DFT results

crystal; symmetry; system; theory; remark; result; lab value
AlB2-type TiB2; -; -; WC; -; N(E) within ~0.2 eV of EF 0.137 states/eV per atom; -
NbMoN2; Pmm2; -2.4% biaxial strain in the (001) plane; PBE; -; "N(E) within ~0.2 eV of EF 0.384 states/eV per atom; energy relative to the unstrained structure 30.08 meV/atom; direction-averaged in-plane stress σip (positive for tension) -19.70 GPa"; -
O2 W1; P42/mnm; fixed HfO2 cell; PBE; -; N(E) within ~0.2 eV of EF 0.842 states/eV per atom; -
C4 Nb2 Ta1 Ti1; P2/m; ε = +4.5% along [100], all other strain components zero; LAK; -; N(E) within ~0.2 eV of EF 0.340 states/eV per atom; -
ordered ZrGa1.5Al1.5; I-4m2; biaxial ε∥ = +0.8%, (001) plane; PBEsol; -; "N(E) within ~0.2 eV of EF 0.266 states/eV per atom; energy relative to the unstrained structure 1.568 meV/atom; direction-averaged in-plane stress σip (positive for tension) 1.915 GPa"; -
Co; Im-3m; -; LDA (VWN); -; "N(E) within ~0.2 eV of EF 1.579 states/eV per atom; Fermi-surface average of vF 2.966 10⁵ m/s; spin polarisation of the electronic states near the Fermi level -80.92 %; largest atomic spin magnetic moment 1.730 μB"; Co (Im-3m): ordered moment = 1.7 μB (film, for Co)
Au2In5; I4/mmm; at 8 GPa; optB88-vdW; doubtful; N(E) within ~0.2 eV of EF 0.385 states/eV per atom; -
Co1 O4 Sb1; I-4m2; biaxial ε∥ = -1.6%, (100) plane; LDA; -; "N(E) within ~0.2 eV of EF 0.401 states/eV per atom; spin polarisation of the electronic states near the Fermi level -51.18 %"; -
Hf2 Nb1 Sc1; Pmm2; biaxial ε∥ = -1.5%, (001) plane; PBE; -; "N(E) within ~0.2 eV of EF 0.976 states/eV per atom; Fermi-surface average of vF 2.827 10⁵ m/s; energy relative to the unstrained structure 5.537 meV/atom; direction-averaged in-plane stress σip (positive for tension) -2.636 GPa"; -
Cu1 O1; P42/mmc; -1% axial strain in the [100] direction; PBE; -; "N(E) within ~0.2 eV of EF 0.565 states/eV per atom; Fermi-surface average of vF 2.911 10⁵ m/s; energy relative to the unstrained structure 0.716 meV/atom; uniaxial stress (tension positive) -1.522 GPa"; -
Pd1 Se1; Fm-3m; -; SCAN; -; "N(E) within ~0.2 eV of EF 0.531 states/eV per atom; Fermi-surface average of vF 9.943 10⁵ m/s"; -
bcc Ti; -; at 2 GPa; optB88-vdW; -; "N(E) within ~0.2 eV of EF 2.155 states/eV per atom; Fermi-surface average of vF 3.090 10⁵ m/s; enthalpy relative to the P6/mmm phase 110.5 meV/atom"; -
B2 Co2 Fe1 Ni1; Cm; biaxial ε∥ = +2%, (010) plane; PBEsol; doubtful: the average over energy may be far from the value at the Fermi level itself, and can even change the other way; N(E) within ~0.2 eV of EF 1.109 states/eV per atom; -
P2 Pd2 Sr1; I4/mmm; -; r2SCAN; -; N(E) within ~0.2 eV of EF 0.361 states/eV per atom; -
B2 Fe1 Mo1; Pmc21; -; PBE; -; "N(E) within ~0.2 eV of EF 0.602 states/eV per atom; spin polarisation of the electronic states near the Fermi level -38.56 %; largest atomic spin magnetic moment 1.459 μB"; -
S2 Se2 V1 W1; P3m1; -; PBE; -; "N(E) within ~0.2 eV of EF 0.216 states/eV per atom; spin polarisation of the electronic states near the Fermi level -51.22 %; largest atomic spin magnetic moment 1.005 μB"; -
Hf1 Se1 Si1; P4/nmm; fixed HfSiTe cell; PBE+D3(BJ); -; "N(E) within ~0.2 eV of EF 0.159 states/eV per atom; elastic tensor component C11 169.9 GPa; elastic tensor component C12 24.56 GPa; elastic tensor component C13 7.74 GPa; elastic tensor component C33 -22.30 GPa; elastic tensor component C44 32.59 GPa"; -
NbP; P-6m2; -; PBEsol; -; "N(E) within ~0.2 eV of EF 0.253 states/eV per atom; Fermi-surface average of vF 3.136 10⁵ m/s"; -
Nb1 O6 Ru1 Sr2; P4/mmm; ε = +2% along [001], all other strain components zero; PBEsol; -; "N(E) within ~0.2 eV of EF 0.261 states/eV per atom; spin polarisation of the electronic states near the Fermi level -28.40 %; largest atomic spin magnetic moment 0.678 μB; energy relative to the unstrained structure 4.328 meV/atom; uniaxial stress (tension positive) 5.903 GPa"; -
AuAg3In3Ga; Amm2; -2% biaxial strain in the (010) plane; AM05; -; "N(E) within ~0.2 eV of EF 0.308 states/eV per atom; energy relative to the unstrained structure 3.791 meV/atom; direction-averaged in-plane stress σip (positive for tension) -0.971 GPa"; -
β′-TiNi2Al; -; -; WC; -; "N(E) within ~0.2 eV of EF 0.848 states/eV per atom; Fermi-surface average of vF 2.962 10⁵ m/s"; -
Mn3Ni3SbP2; P-6; on the lattice of Mn3Ni3AsP2; PBE; -; "N(E) within ~0.2 eV of EF 0.618 states/eV per atom; spin polarisation of the electronic states near the Fermi level -60.45 %; largest atomic spin magnetic moment 2.209 μB"; -
Bi3 Ni4 Sb1; P-6m2; +3% axial strain in the [1-100] direction; PBEsol; -; "N(E) within ~0.2 eV of EF 0.645 states/eV per atom; energy relative to the unstrained structure 4.875 meV/atom; uniaxial stress (tension positive) 2.921 GPa"; -
Hf1 Nb1 O6 Sr2; P4/mmm; -; LDA; -; N(E) within ~0.2 eV of EF 0.241 states/eV per atom; -
Bi1 Na2 O6 Ta1; P4/mmm; -; r2SCAN; doubtful; N(E) within ~0.2 eV of EF 0.101 states/eV per atom; -
Nb1 S3 Se1 Sn1; P3m1; -; PBE; -; N(E) within ~0.2 eV of EF 0.417 states/eV per atom; -
Ti6InAlC2; P4/mmm; -; PBEsol; -; "N(E) within ~0.2 eV of EF 0.615 states/eV per atom; shear modulus (VRH average) 105.4 GPa; isotropic Young's modulus in the Voigt–Reuss–Hill (VRH) scheme 259.7 GPa; elastic tensor component C11 333.8 GPa; elastic tensor component C12 76.75 GPa; elastic tensor component C13 73.52 GPa"; -
Ir1 Si2; Fm-3m; +2.4% axial strain in the [001] direction; AM05; -; "N(E) within ~0.2 eV of EF 0.339 states/eV per atom; Fermi-surface average of vF 8.066 10⁵ m/s"; -
α-Sc; -; -; LDA; -; "N(E) within ~0.2 eV of EF 1.851 states/eV per atom; Fermi-surface average of vF 2.569 10⁵ m/s"; -
Al1 As1 S4; Cmmm; -; PBE; -; N(E) within ~0.2 eV of EF 0.618 states/eV per atom; -
Ag1 Bi1 O2; R-3m; fixed NaBiO2 cell; PBEsol; -; N(E) within ~0.2 eV of EF 0.065 states/eV per atom; -
BaVO2S; Pmm2; +0.75% uniaxial strain along [010]; r2SCAN; -; "N(E) within ~0.2 eV of EF 0.254 states/eV per atom; spin polarisation of the electronic states near the Fermi level 98.91 %; largest atomic spin magnetic moment 1.003 μB"; -